DFT results

formula	symmetry	case	functional	remark	result	measured
orthorhombic Y2TiO5	Pnma	-	DFT-HSE06	-	calculated band gap 5.3 eV	-
Li2Mo3Ir15	Cmcm	no spin	DFT-r2SCAN	-	volume 14 Å³ per atom	-
Sr8H8I5Br3	Pm	-	G0W0 from r²SCAN (with r²SCAN's spin-orbit coupling added)	-	calculated least direct gap by G0W0 with spin-orbit coupling 5.37 eV; calculated excess of the least direct gap over the band gap by G0W0 with spin-orbit coupling 0.04 eV	-
LuIn6P7S28	I-4	-	DFT-HSE06	-	calculated band gap 3.1 eV	-
KCdAs3O6	R3	-	GW (G0W0 from r²SCAN)	-	calculated band gap 5.2 eV	-
W2MoTe2Se4	Amm2	-	r²SCAN+D4	-	formation energy -0.5 eV per atom	-
SrAg2Sn2Te4	R-3m	-	r²SCAN+rVV10	-	density 6.34 g/cm³; energy above competing phases 47 meV/atom; cohesive energy 3.36 eV/atom	-
Nb2N3	P-4m2	-	phonons alone in r²SCAN, at 300 K	-	mean free path of electrons at 300 K in r2SCAN 3.0 nm	-
gamma′-TiCo3	-	-	DFT-PBE	-	net magnetic moment 0.7 μB per atom	-
TiP-type zirconium monoarsenide	P63/mmc	-	DFT-PBEsol	-	resistivity at 300 K of a square wire 8 nm wide 53.5 μΩ cm	-
Li5BaCd	P4/mmm	-	r²SCAN+rVV10	-	volume 26 Å³ per atom	-
Ca2Pt2In	C2/c	-	DFT-r2SCAN	-	width of the hyperbolic range of photon energy 0.00 eV; chroma C* 4; lightness L* 78; redness a* 0.00; yellowness b* 4; least plasma energy over polarisations 2.45 eV	-
RbH	Cmcm	-	DFT-HSE06	-	calculated band gap 3.6 eV	RbH (Fm-3m): band gap = 4.91 eV (powder, optical transmission)
Tl2MgBr4	I4/mmm	-	DFT-r2SCAN	-	electronic permittivity by r2SCAN 4.00	-
ZrTiAs	I4/mmm	-	r²SCAN+rVV10	-	formation energy -1.1 eV per atom	-
GeAsSe	Amm2	-	r²SCAN+rVV10	-	volume 26 Å³ per atom	GeAsSe (Pnna): volume = 24.94 Å³/atom (diffraction)
elpasolite Rb2NaYF6	Fm-3m	-	DFT-HSE06	-	calculated least direct gap 8.70 eV; density 3.72 g/cm³; energy above competing phases -3 meV/atom	-
La2Ga2P	R-3m	-	r²SCAN+rVV10	-	density 5.91 g/cm³; energy above competing phases -1 meV/atom; cohesive energy 4.84 eV/atom; states at Fermi level 0.34 per eV per atom	-
CaMgTe2	R-3m	-	DFT-HSE06	-	calculated least direct gap 3.24 eV	-
K3HTe	Pm-3m	-	r²SCAN+rVV10	-	net magnetic moment 0.0 μB per atom	-
1T-SnSeS	-	temperature: 600, doping: 20	a relaxation time of 10 fs in r²SCAN with spin-orbit coupling	-	peak power factor with electrons at 600 K for 10 fs 45.7 μW/(cm K²); peak power factor with holes at 600 K for 10 fs 38.7 μW/(cm K²)	-
BaMgS2	Cmc21	-	a learned potential, harmonic, on a structure that the potential relaxed and DFT didn't	-	lowest optical phonon at Γ (negative if imaginary) by a learned potential 64 cm⁻¹; highest phonon at Γ without the LO shift by a learned potential 412 cm⁻¹; lowest phonon among the waves that double the cell (negative if imaginary) by a learned potential 20 cm⁻¹; most imaginary phonon (negative, or 0 if there is none) by a learned potential 0 cm⁻¹; top of the phonon spectrum by a learned potential 452 cm⁻¹; mean phonon frequency by a learned potential 194 cm⁻¹	-
AgLaOS	P4/nmm	-	r²SCAN+rVV10	without LO-TO splitting	highest zone-center phonon frequency 465 cm⁻¹	-
ordered NaZnAs0.5P0.5	P-6m2	-	r²SCAN+rVV10	-	volume 20 Å³ per atom	-